Simulation summary

ilmenite-type MgMnO$_{3}$
functional: DFT-PBEsol
ΔH$_{f}$: -2.2 eV atom⁻¹

GaAlO$_{3}$ (space group R3c, #161), -1.5% biaxial strain in the (10-10) plane
functional: DFT-PBEsol
volume: 9 Å3/atom

CsY2CAs (space group P4mm), +1% biaxial strain in the (001) plane, other dimensions held
functional: DFT-PBE
ΔE vs. the undeformed cell: 1.707 meV atom⁻¹
average in-plane normal stress (+ tensile, − compressive): 0.965 GPa

hexagonal-diamond Ge, +1.2% biaxial strain in the (10-10) plane
functional: DFT-r2SCAN
volume: 23 Å3/atom
experiment: unstrained Ge (Fd-3m): volume = 22.63 Å³/atom (diffraction)

Hf$_{3}$ZrS$_{4}$Se$_{4}$ (space group P3m1, #156), +1.6% biaxial strain in the (0001) plane
functional: DFT-PBE
conduction-band effective mass: 0.59 mₑ

Hf$_{5}$C$_{2}$N$_{3}$ (space group I4/mmm, #139), +2.4% uniaxial strain along [001]
functional: PW91
N(E) within ~0.2 eV of E$_{F}$: 0.241 states/eV per atom

Fe$_{3}$RhN (space group Pm$\bar{3}$m, #221), +0.8% biaxial strain in the (111) plane
functional: DFT-PBE
total magnetic moment per atom: 1.5 μ_B/atom
experiment: unstrained Fe3RhN (Pm-3m): saturation moment per atom = 1.66 μB (powder, saturation magnetisation)

LiBGeO$_{4}$ (space group I$\bar{4}$, #82)
functional: DFT-PBE
ΔH$_{f}$: -2.1 eV atom⁻¹

PtSiCSn (space group P3m1, #156)
functional: DFT-r2SCAN
N(E) within ~0.2 eV of E$_{F}$: 0.266 states/eV per atom

K2LiSbI6 (space group Fm-3m)
functional: DFT-PBEsol
volume: 40 Å3/atom

TaNb$_{2}$P$_{3}$ (space group Cm, #8)
functional: DFT-PBE
lattice constant a: 11.91 Å
cell parameter along the b axis: 3.335 Å
unit-cell edge length c: 10.05 Å
calculated density: 7.968 g/cm3
mean nearest-neighbour distance: 2.539 Å
∠(a, c) of the conventional cell: 106.3 degrees

FeZn$_{3}$Cr$_{8}$O$_{16}$ (space group Pmm2, #25)
functional: PBE+U
largest atomic spin magnetic moment: 3.720 μB

Sn$_{4}$S$_{2}$TeSe (space group Pm, #6), at 3 GPa
functional: DFT-PBEsol
calculated lowest direct bandgap: 0.527 eV

AsSbSeTe$_{2}$ (space group R3m, #160)
functional: r2SCAN0
remark: doubtful: the step to a band edge, which was taken from another method's bands, may not hold here
calculated lowest direct bandgap: 0.823 eV

W2MoO9 (space group Cmmm)
functional: DFT-PBEsol
remark: doubtful: the gap is so narrow that the bands may be inverted
hole eff. mass (directional harmonic avg.): 1.867 mₑ

TaNb$_{2}$AsP$_{2}$ (space group Cm, #8)
functional: PET-OMat-S (machine-learned potential)
ΔH$_{f}$: -0.8 eV atom⁻¹

RuOS (space group Cmmm, #65)
functional: DFT-PBE
N(E) within ~0.2 eV of E$_{F}$: 0.676 states/eV per atom

Sn$_{3}$Ge$_{2}$C$_{9}$ (space group R3m, #160), at 1.5 GPa
functional: rev-vdW-DF2
calculated E$_{gap}$: 0.0 eV

Fe$_{2}$PtNi$_{9}$ (space group P4/mmm, #123), -1% uniaxial strain along [100]
functional: DFT-PBE
unit-cell edge length c: 10.75 Å
calculated density: 10.09 g/cm3
mean nearest-neighbour distance: 2.489 Å
d$_{min}$(Pt–first shell): 2.527 Å
longest Pt bond length in the first coordination shell: 2.608 Å
⟨ε$_{⊥}$⟩: 0.386 %

WNbCo$_{6}$ (space group P4/mmm, #123), +1.2% biaxial strain in the (001) plane
functional: DFT-PBEsol
N(E) within ~0.2 eV of E$_{F}$: 0.992 states/eV per atom
ΔE vs. the undeformed cell: 4.323 meV atom⁻¹
average in-plane normal stress (+ tensile, − compressive): 5.168 GPa

PdPtSbAs (space group P3m1, #156)
functional: DFT (LDA)
remark: doubtful: it includes the strain energy of another functional's geometry
ΔH$_{f}$: -0.3 eV atom⁻¹

zincblende SiSn
functional: GW (G₀W₀@LDA)
calculated E$_{gap}$: 1.0 eV

NbWO$_{5}$ (space group I4mm, #107)
functional: DFT-r2SCAN
N(E) within ~0.2 eV of E$_{F}$: 0.270 states/eV per atom

AuAlO$_{2}$ (space group P3m1, #156)
functional: PBE+D3(BJ)
volume: 13 Å3/atom